r²SCAN gives BaSiTeO₆ [No. 149] a magnetization M of 0.00 μB per atom.
r²SCAN predicts that Ac₂ZnO₄ [No. 129] has a mass per unit volume of 8.84 g/cc and an atomization energy per atom of 5.86 eV per atom.
r²SCAN predicts that AcGaH [No. 63] has a heat of formation of -0.69 eV per atom.
HSE06 gives Li₃BiBr₃Cl₃ [No. 157] a theoretical band-gap energy of 4.54 eV.
r²SCAN predicts that ordered Hf₀.₅Zr₀.₅O₂ [No. 14] has a static k value of 22.5. As measured, Hf0.5Zr0.5O2 (orthorhombic Pca2_1 (ferroelectric), Pca21) has a static permittivity of 32 (film, 10 nm, 300 K, capacitance-electric field measurement).
HSE06 gives CaBi₂Br₂ [No. 164] a theoretical band-gap energy of 1.00 eV.
r²SCAN gives K2Ga3Se4 [P-6m2] a high-frequency dielectric constant of 5.45.
r²SCAN predicts that ferruccite (sodium fluoroborate) has a theoretical band-gap energy of 9.11 eV.
HSE06 gives wurtzite-stannite Cu₂CdSiSe₄ a theoretical min. direct gap of 1.57 eV.
HSE06 gives lutetium tantalate [No. 88] a theoretical band-gap energy of 6.04 eV.
HSE06 gives BaPbF₄ [No. 123] a heat of formation of -3.21 eV per atom.
r2SCAN+rVV10 predicts that InBr [Cmcm] has a cell volume per atom of 34.6 Å³/atom. When InBr (Cmcm) is measured, the volume is 32.67 Å³/atom (diffraction).
r²SCAN gives Bi₂Ga₄O₉ [No. 55] a cell volume per atom of 13.1 Å³/atom. Experiment gives it a volume of 11.97 Å³/atom (293 K, diffraction).
HSE06 gives Bi(TeO₃)F [No. 11] a theoretical band-gap energy of 4.43 eV.
r2SCAN+D4 predicts that tetragonal bismuth chloride oxide [No. 129] has a heat of formation of -1.48 eV per atom. As measured, BiOCl (P4/nmm) has a formation enthalpy of -369 kJ/mol, or -1.27 eV/atom (tetragonal).
PBEsol gives LaAgSb₂ [No. 129] a magnetization M of 0.00 μB per atom.
r²SCAN predicts that Sc₂Sn₇ [No. 59] has an energy relative to competing phases of 48 meV per atom and a density of states at the Fermi level of 0.46 per eV per atom.
r2SCAN+rVV10 predicts that Hg₂UO₄ [No. 10] has a CBM effective mass of 3.99 mₑ.
HSE06 gives PtSnS [Pca21] a magnetization M of 0.00 μB per atom.
HSE06 predicts that Hf₂NbHS₆ [No. 160] has a theoretical min. direct gap of 2.15 eV.
HSE06 predicts that SnCl3F [P63/m] has a theoretical band-gap energy of 4.31 eV.
r²SCAN gives Y₃InSb₄O₁₆ [No. 3] (temperature: 300, carriers: electrons, doping: 19) an AMSET input high-frequency relative permittivity of 4.0, an ε_static as supplied to AMSET of 13.7, an effective phonon energy for polar optical scattering of 57 meV and a longitudinal elastic modulus (AMSET input) of 233 GPa.
strained cells' stresses (r2SCAN) predicts that indium antimonate [No. 109] (temperature: 300, bands: hse06, carriers: holes, doping: 19) has a longitudinal elastic modulus (AMSET input) of 287 GPa.
PBEsol predicts that Ni₃HgBiS₂ [No. 166] has a heat of formation of -0.33 eV per atom.